First-principles data

According to r2SCAN+rVV10, BiTeI [Pnma, orthorhombic] (remark: without LO-TO splitting) has a highest optical phonon frequency at Γ of 153 cm-1. Measurements on BiTeI (trigonal layered ambient-pressure phase, P3m1) find a highest zone-centre phonon of 150 cm⁻¹ (single crystal, polarised Raman spectroscopy).

According to r2SCAN, tetragonal BiOI [P4/nmm, tetragonal] (remark: without LO-TO splitting) has a highest optical phonon frequency at Γ of 450 cm-1.